monoclinic TaSi4Ge5 (Cm, no. 8) by PET-OMat-S (machine-learned potential) → lowest optical phonon at the zone centre (negative if imaginary) 22.31 cm⁻¹
tetragonal ordered CaTi0.5Zr0.5O3 (P4/mmm, no. 123) by DFT-PBEsol → volume 12.6 Å³/atom
rhombohedral TlBPAs (R3m, no. 160) by DFT (LDA) → lowest optical phonon at the zone centre (negative if imaginary) 46.32 cm⁻¹
KSrHfBiO6 (F-43m), +1.5% biaxial strain in the (001) plane by DFT-PBEsol (remark: doubtful) → electron effective mass 0.36 m_e
cubic Au-Ga compound AuGa2 (Fm-3m, no. 225) by LAK → density of states within about 0.2 eV of the Fermi level 0.307 states/eV per atom, mean Fermi velocity 11.40 10⁵ m/s
rhombohedral ordered In0.5Ga0.5P0.5As0.5 (R3m, no. 160) by r2SCAN+D3(BJ) (remark: doubtful: it includes the strain energy of another functional's geometry) → formation energy -0.40 eV/atom
B5AlN6 (R3), +1% uniaxial strain along [0001] by GFN1-xTB (tight binding) → energy relative to the unstrained cell 1.332 meV/atom, uniaxial stress, positive in tension 6.244 GPa
rhombohedral ordered InP0.5As0.5 (R3m, no. 160), (0001) in-plane biaxial strain of +1.2% by DFT-PBE → strain normal to the (0001) plane -0.674 %
hexagonal ordered In0.25Ga0.25Al0.5N (P-6m2, no. 187), under an applied pressure of 4 GPa by HSE06@PBE → calculated smallest direct gap 3.066 eV
orthorhombic niobium vanadium nitride (NbVN2) (Pmm2, no. 25), [100] axis strained uniaxially by -0.5% by DFT-PBEsol → longest distance from Nb to its first shell of neighbours 2.238 Å, mean transverse strain 0.109 %
tetragonal vanadium tungsten molybdenum silicide (VWMo2Si8) (I-4m2, no. 119) by AM05 → formation energy -0.60 eV/atom
hexagonal ordered GaTe0.5Se0.5 (P-6m2, no. 187), (0001) in-plane biaxial strain of +1.2% by PBE+D3(BJ) → energy relative to the unstrained cell 1.988 meV/atom, mean in-plane stress, positive in tension 0.954 GPa
rhombohedral ordered Mg0.4Cd0.2Zn0.4O (R3m, no. 160), R3m configuration, 30% heteroatomic pairs by PBEsol+D3 → hole mass (harmonic mean over directions) 0.797 m_e
orthorhombic ordered Sn2.25Si0.75O4 (C222, no. 21), (001) in-plane biaxial strain of +1.5% by DFT (r2SCAN) → volume 14.8 Å³/atom
Cd2Mg3Se3Te2 (R3m) by DFT-PBEsol → density 4.444 g/cm³, mean distance to the nearest neighbour 2.644 Å, lattice constant a 4.374 Å, lattice constant c 53.43 Å, mean distance from the Mg site to its 4 nearest neighbours 2.657 Å
wurtzite CuH, +2% biaxial strain in (10-10), no Poisson relaxation by DFT-PBE → calculated band gap 0.51 eV
rhombohedral hafnium molybdenum carbide (Hf3MoC4) (R-3m, no. 166), (0001) in-plane biaxial strain of +0.75% by DFT-PBEsol → strain normal to the (0001) plane -0.478 %
Mn2PBiS6, 2D sheet by hybrid DFT (HSE06) → magnetic moment 0.80 μB/atom
ScAlN2 (R-3m) by DFT (r2SCAN) → hole mass (harmonic mean over directions) 0.489 m_e
AuZnAl (F-43m), on the lattice of PtZnAl by DFT-PBE → density of states within about 0.2 eV of the Fermi level 0.325 states/eV per atom, mean Fermi velocity 12.29 10⁵ m/s
rhombohedral ordered In0.5Ga0.5As0.5Sb0.5 (R3m, no. 160), +3.6% biaxial strain in (0001), no Poisson relaxation by MACE-MPA-0 (machine-learned potential) → energy relative to the unstrained cell 25.26 meV/atom, mean in-plane stress, positive in tension 3.547 GPa
orthorhombic Ca-Eu-Al compound CaEuAl8 (Cmmm, no. 65) by PET-OMat-S (machine-learned potential) → volume 21.2 Å³/atom
tetragonal Ag-Cu-Al compound Ag2CuAl9 (P4/mmm, no. 123), (001) in-plane biaxial strain of +1.6% by EAM (force field) → volume 16.5 Å³/atom
rhombohedral ordered In0.5Ga0.5N (R3m, no. 160) by hybrid DFT (HSE06) → calculated smallest direct gap 1.112 eV [expt.: In0.5Ga0.5N (alloy, wurtzite, P63mc): band gap 1.75 eV (film, 295 K, optical absorption)]
tetragonal ordered BaZr0.5Ti0.5O3 (P4/mmm, no. 123) by DFT-PBEsol → lattice constant a 4.094 Å, lattice constant c 8.117 Å, density 6.223 g/cm³, mean distance to the nearest neighbour 2.168 Å, shortest distance from Ti to another atom 1.933 Å
orthorhombic vanadium copper silicide (V2CuSi4) (Cmcm, no. 63) by DFT-PBE → formation energy -0.31 eV/atom
monoclinic HfSnGeSi3N8 (Pm, no. 6), under an applied pressure of 3 GPa by DFT-PBE → lattice constant a 7.923 Å, lattice constant b 3.098 Å, lattice constant c 7.983 Å, density 5.333 g/cm³, mean distance to the nearest neighbour 1.801 Å, shortest distance from N to its first shell of neighbours 1.691 Å
monoclinic ruthenium iron nitride (RuFe3N) (C2, no. 5) by DFT-PBE → magnetic moment 1.33 μB/atom
wurtzite CdSe (P63mc) by revPBE+D3(BJ) → calculated smallest direct gap 0.897 eV [expt.: band gap 1.7 eV (bulk)]
Pb5SSe2Te2 (Imm2) by DFT-PBEsol → volume 29.9 Å³/atom
orthorhombic ordered W0.5Mo0.5O3 (Cmmm, no. 65) by PET-OMat-S (machine-learned potential) → lowest optical phonon at the zone centre (negative if imaginary) -285.8 cm⁻¹
BaAl2TiO6 (P4/mmm) by DFT-PBEsol → electron effective mass 0.90 m_e